Calculated properties

With r2SCAN, we obtain for NaAgInF6 [P42nm] a net magnetic moment μ of 0.00 μB per atom.
Calculations on MnSe (manganese(II) selenide) [#129] with r²SCAN+rVV10 yield a net magnetic moment μ of 0.00 μB per atom.
Calculations on Mg3MnPt4 [Pmma] with r2SCAN yield a net magnetic moment μ of 0.00 μB per atom.
Calculations on FeNi2 [#12] with r2SCAN yield a net magnetic moment μ of 1.45 μB per atom. In experiments on FeNi2 (alloy, Fm-3m), the saturation moment per atom is 1.444 μB (2 K, SQUID).